{"compound": "wurtzite ZnS", "space_group": "P63mc", "method": "revPBE", "calculated energy band gap [eV]": 2.5, "measured": "band gap 3.87 eV"}
{"compound": "trigonal MoReSSe3", "space_group": "P3m1", "system": "P = 1 GPa", "method": "SCAN", "calculated energy band gap [eV]": 0.0}
{"compound": "HfGeSi2O8", "space_group": "Pm", "system": "+3% biaxial strain in the (010) plane", "method": "PBEsol", "calculated energy band gap [eV]": 1.8}
{"compound": "CuCl", "system": "2D slab", "method": "GFN1-xTB (tight binding)", "calculated energy band gap [eV]": 2.7}